First-principles data

AlB5N5P (Cm) | PET-MAD-S 1.6+D3(BJ) (machine-learned potential) | volume: 11.7 Å³ per atom
TcN (technetium mononitride) (P6<sub>3</sub>/mmc, no. 194), -1.2% (0001) biaxial strain | PBE | volume: 9.6 Å³ per atom
HfN (hafnium(III) nitride) (P6<sub>3</sub>/mmc, no. 194) | r2SCAN | volume: 11.6 Å³ per atom [experimental value: HfN (Fm-3m): volume = 11.53 Å³/atom (diffraction)]
MnFeNi6 (P4/mmm), +3.6% uniaxial strain along [001] | MACE-MPA-0 (machine-learned potential) | volume: 11.4 Å³ per atom